tetragonal GeSe2 (germanium diselenide) (space group I-42d), (110) surface, film 12.8 angstroms in thickness by DFT-HSE06 => electron affinity 4.4 eV
monoclinic ordered Hf0.2Zr0.4Ti0.4N (space group Cm) by DFT-r2SCAN => DOS within ~0.4 eV of EF 0.366 states/eV per atom
tetragonal CuZnAl4 (space group I422), Ag_Cu defect, sublattice concentration 1/4 by DFT-PBE => a 6.215 Å, c-axis length 4.990 Å, average distance from the dopant site to its 10 nearest neighbors 2.709 Å, lattice volume change on a per-atom basis 2.405 %
trigonal Sr3Nb2TiO9 (space group P-3m1) by DFT-PBEsol => DOS within ~0.4 eV of EF 0.217 states/eV per atom
TaMo3S5Se3 (space group P3m1) by DFT-HSE06 (remark: doubtful) => largest single-site spin moment (m_max) 0.026 μ_B
hexagonal CrMoCN (space group P-6m2) by PET-OMat-S (machine-learned potential) => lowest zone-centre optic mode frequency (negative when imaginary) 124.3 cm^-1
HfZrTiGeO8 (space group P222) by DFT-PBEsol (remark: doubtful: the cell and its end members may not have kept one structure) => ΔH_mix relative to HfZrTi2O8 (P422) and HfZrGe2O8 (P422) -16.37 meV/atom
orthorhombic InAl2As2Sb(010) (space group Imm2), film 8.5 angstroms in thickness by DFT-PBEsol => surface energy 0.6 J m-2
trigonal MgSn2Br6 (space group P-31m), neutral v_Br defect, relative to the pure elements, supercell of 27 atoms by DFT (LDA) => formation energy E_f 2.8 eV
NiAl, (110) film, about 8 Å thick, with Pt for the outermost Al by revPBE => E_vac − EF 4.9 eV
trigonal Mg3SSeTe(11-20) (space group P3m1), film 6.4 angstroms in thickness by DFT-PBE => surface energy 0.4 J m-2
tetragonal Li2TiF6 (lithium hexafluorotitanate) (space group P42/mnm), (001) surface, film 4.5 angstroms in thickness by DFT-PBEsol => average nearest-neighbor distance 1.877 Å, film thickness measured between the outermost atomic centers 2.654 Å, separation of the closest pair of atoms 1.870 Å
HfSTe, neutral v_S defect in a sheet, 36-atom supercell by RPBE (remark: doubtful) => E_vac − EF 4.3 eV
orthorhombic AuGa(001) (space group Pnma), film 9.7 angstroms in thickness by DFT-PBE => average nearest-neighbor distance 2.657 Å, film thickness measured between the outermost atomic centers 8.620 Å, separation of the closest pair of atoms 2.622 Å
monoclinic CaCdI4 (space group P2/m) by PBE+D3 => me* 0.60 m_0
4H-niobium diselenide (space group P-6m2) by DFT-PBEsol => calculated E_gap 0.0 eV [observed: band gap = 0 eV (a metal, no gap)]
monoclinic zirconia(010), film 10.4 angstroms in thickness by DFT-PBEsol => IP 3.6 eV
rhombohedral ordered Ge1.5Si1.5N4 (space group R3), neutral v_Ge defect, relative to the pure elements, supercell of 28 atoms by DFT-PBE (remark: doubtful: it includes the strain energy of another functional's geometry) => formation energy E_f 7.3 eV
CaCdAsBr (space group P-6m2) by DFT-PBE => calculated E_gap 0.0 eV
RbO3Cl (space group R3m) by PBE0@PBE => calculated largest energy gap near the Fermi level 7.755 eV, calculated occupied-unoccupied gap 7.755 eV
B1 magnesium oxide(001), film 6.3 angstroms in thickness by DFT-r2SCAN => surface energy 1.1 J m-2 [observed: surface energy = 1.2 J/m² ((001) face, extrapolated to 0 K)]
Si3CGe2 (space group I-4m2), neutral Si-on-Ge antisite, 30-atom cell by DFT-PBE => DOS within ~0.4 eV of EF 0.068 states/eV per atom
tetragonal SnPb3O4 (space group I4mm), two-dimensional (2D) nanosheet, 1 monolayer by r2SCAN+rVV10 => calculated E_gap 2.8 eV
bcc chromium by LDA (VWN) => DOS within ~0.2 eV of EF 0.711 states/eV per atom, ⟨vF⟩ 5.373 10⁵ m/s